Simulation summary

Crystal; Symmetry; System; lab value; Theory; Result
Li4Mg2SiGeO8; No. 6; -; -; DFT (PBEsol); "a-axis lattice constant 4.942 Å; unit cell dimension b 6.239 Å; cell parameter along the c axis 5.433 Å; volumetric mass density 3.024 g/cm³; mean nearest-neighbour (NN) spacing 1.797 Å; cell angle beta (conventional cell) 90.08 °"
HfZrN2; No. 156; -; -; DFT (PBE); "a-axis lattice constant 3.171 Å; cell parameter along the c axis 21.88 Å"
WMo3Se6Te2; No. 156; bismuth replacing tellurium (site 1 of 2), 1 in 6; -; PBE+D3(BJ); "a-axis lattice constant 3.324 Å; cell parameter along the c axis 26.09 Å; avg. dopant–NN distance (3 neighbors) 2.894 Å; per-atom volume change ΔV/V0 -0.093 %"
1T-chromium ditelluride; No. 164; -; a = 3.79, c = 6.1 Å (1T, quoted from earlier experiment); rev-vdW-DF2; "a-axis lattice constant 3.794 Å; cell parameter along the c axis 6.070 Å"
Fe4Co; -; (100) film, about 11 Å thick ({211} on the underlying cubic axes); -; DFT (PBEsol); "a-axis lattice constant 2.429 Å; unit cell dimension b 3.956 Å; mean nearest-neighbour (NN) spacing 2.379 Å; thickness between the outermost atoms 10.16 Å"
TaAl; Cmmm; -; -; DFT (PBE); "a-axis lattice constant 3.769 Å; unit cell dimension b 4.215 Å; cell parameter along the c axis 4.231 Å; volumetric mass density 10.27 g/cm³; mean nearest-neighbour (NN) spacing 2.827 Å; shortest interatomic contact 2.827 Å"
Li4Br3Cl; No. 221; -; -; DFT (PBE); a-axis lattice constant 5.426 Å
LiAgCl2; No. 123; -; -; DFT (PBEsol); "a-axis lattice constant 3.777 Å; cell parameter along the c axis 5.343 Å; volumetric mass density 4.046 g/cm³; mean nearest-neighbour (NN) spacing 2.671 Å; shortest interatomic contact 2.671 Å"
Cd4Te3Se; No. 215; -; -; DFT (PBEsol); a-axis lattice constant 6.392 Å
L12 Au3Li; -; -; a = 3.973 Å (diffraction); r2SCAN meta-GGA; a-axis lattice constant 4.024 Å
CoNiSi4; No. 166; manganese replacing cobalt, 1 in 4; -; DFT (PBE); "a-axis lattice constant 3.811 Å; cell parameter along the c axis 18.72 Å; avg. dopant–NN distance (8 neighbors) 2.318 Å; per-atom volume change ΔV/V0 0.698 %"
LiInAsCl; No. 160; selenium replacing chlorine, 1 in 7; -; DFT (PBEsol); "a-axis lattice constant 4.166 Å; cell parameter along the c axis 20.50 Å; avg. dopant–NN distance (4 neighbors) 2.505 Å; per-atom volume change ΔV/V0 -0.718 %"
MgZnW2O8; P2; V substituting for W (site 2 of 2), 1 in 4; -; DFT (PBEsol); "a-axis lattice constant 4.644 Å; unit cell dimension b 5.678 Å; cell parameter along the c axis 4.908 Å; avg. dopant–NN distance (6 neighbors) 1.915 Å; per-atom volume change ΔV/V0 -1.637 %"
ThOs2B2; No. 70; lanthanum replacing thorium, 1 in 6; -; r2SCAN meta-GGA; "a-axis lattice constant 6.596 Å; unit cell dimension b 9.089 Å; cell parameter along the c axis 10.14 Å; avg. dopant–NN distance (10 neighbors) 3.037 Å; per-atom volume change ΔV/V0 0.232 %"
WMo7N8; No. 25; phosphorus replacing nitrogen (site 3 of 4), 12.5% P; -; r2SCAN meta-GGA; "a-axis lattice constant 2.883 Å; unit cell dimension b 11.62 Å; cell parameter along the c axis 5.057 Å; avg. dopant–NN distance (6 neighbors) 2.344 Å; per-atom volume change ΔV/V0 5.790 %"
MgO; -; (110) film, about 8 Å thick; -; DFT-LDA; "a-axis lattice constant 3.199 Å; unit cell dimension b 4.524 Å; mean nearest-neighbour (NN) spacing 1.908 Å; thickness between the outermost atoms 6.294 Å"
BiSbSeSTe; -; freestanding sheet; -; DFT (PBEsol); "a-axis lattice constant 4.091 Å; mean nearest-neighbour (NN) spacing 2.785 Å; thickness between the outermost atoms 7.283 Å; average distance d_avg from Se to the 3 nearest atoms 2.831 Å; average distance d_avg from S to the 3 nearest atoms 2.705 Å"
manganese monophosphide (MnP); No. 62; -; a = 5.251, b = 3.167, c = 5.91 Å (single crystal, 298 K, single-crystal X-ray diffraction, on the paper's own axes), density = 5.71 g/cm³; DFT (PBEsol); "a-axis lattice constant 5.155 Å; unit cell dimension b 3.090 Å; cell parameter along the c axis 5.809 Å; volumetric mass density 6.167 g/cm³; mean nearest-neighbour (NN) spacing 2.247 Å; shortest interatomic contact 2.247 Å"
Cd3Zn2Te5; No. 44; chlorine replacing tellurium (next to 1 Cd and 3 Zn), 10% Cl; -; r2SCAN meta-GGA; "a-axis lattice constant 4.538 Å; unit cell dimension b 22.88 Å; cell parameter along the c axis 6.335 Å; avg. dopant–NN distance (4 neighbors) 2.867 Å; per-atom volume change ΔV/V0 1.454 %"
Li2Mg3As2S; No. 123; -; -; DFT (PBE); "a-axis lattice constant 3.859 Å; cell parameter along the c axis 9.737 Å"
SnPtS2Se2; No. 156; niobium replacing tin, 1 in 4; -; r²SCAN+D3(BJ); "a-axis lattice constant 3.682 Å; cell parameter along the c axis 11.38 Å; avg. dopant–NN distance (6 neighbors) 2.550 Å; per-atom volume change ΔV/V0 -0.848 %"
Heusler LuAu2In; -; scandium replacing lutetium, 25% Sc; -; DFT (PBE); "a-axis lattice constant 6.901 Å; avg. dopant–NN distance (8 neighbors) 2.938 Å; per-atom volume change ΔV/V0 -1.416 %"
Ga3Al2P2As3; Cm; -; -; DFT (PBEsol); "a-axis lattice constant 6.826 Å; unit cell dimension b 3.958 Å; cell parameter along the c axis 16.25 Å; volumetric mass density 4.201 g/cm³; mean nearest-neighbour (NN) spacing 2.400 Å; average distance d_avg from Ga to the 4 nearest atoms 2.420 Å"
LaIn3; Pm-3m; Y substituting for La, 1 in 8; -; DFT (PBE); "a-axis lattice constant 4.784 Å; avg. dopant–NN distance (12 neighbors) 3.344 Å; per-atom volume change ΔV/V0 -1.087 %"
SnSi3; No. 156; -; -; r2SCAN meta-GGA; "a-axis lattice constant 4.028 Å; cell parameter along the c axis 6.691 Å; volumetric mass density 3.586 g/cm³; mean nearest-neighbour (NN) spacing 2.423 Å; shortest distance between non-H atoms 2.364 Å"
AgInNI; No. 5; -; -; DFT (PBE); "a-axis lattice constant 7.904 Å; unit cell dimension b 12.86 Å; cell parameter along the c axis 5.534 Å; volumetric mass density 6.010 g/cm³; mean nearest-neighbour (NN) spacing 2.347 Å; average distance d_avg from Ag to the 2 nearest atoms 2.181 Å"
BeCu3O4; No. 156; nitrogen replacing oxygen (site 1 of 4), 25% N; -; DFT (PBEsol); "a-axis lattice constant 3.198 Å; cell parameter along the c axis 9.048 Å; avg. dopant–NN distance (4 neighbors) 1.875 Å; per-atom volume change ΔV/V0 2.824 %"
ZrMoSe4; No. 8; -; -; PBE+D3(BJ); "a-axis lattice constant 12.57 Å; unit cell dimension b 3.441 Å; cell parameter along the c axis 6.040 Å; volumetric mass density 6.499 g/cm³; mean nearest-neighbour (NN) spacing 2.575 Å; cell angle beta (conventional cell) 100.3 °"
TaSi2C3; No. 156; chromium replacing tantalum (site 2 of 2), 1 in 8; -; DFT (PBEsol); "a-axis lattice constant 3.150 Å; cell parameter along the c axis 15.91 Å; avg. dopant–NN distance (4 neighbors) 1.935 Å; per-atom volume change ΔV/V0 -1.298 %"
rock-salt YN; Fm-3m; -; a = 4.877 Å (NaCl type, 296 K), density = 5.87 g/cm³ (cubic); DFT (PBE); "a-axis lattice constant 4.905 Å; volumetric mass density 5.794 g/cm³; mean nearest-neighbour (NN) spacing 2.452 Å; average distance d_avg from N to the 6 nearest atoms 2.452 Å"
LaYAl2O6; No. 155; -; -; DFT (PBE); "a-axis lattice constant 5.362 Å; cell parameter along the c axis 13.00 Å"
cobalt metal (Co); -; (0001) surface slab, about 14 Å thick; -; DFT (PBE); "a-axis lattice constant 2.496 Å; mean nearest-neighbour (NN) spacing 2.444 Å; thickness between the outermost atoms 12.01 Å"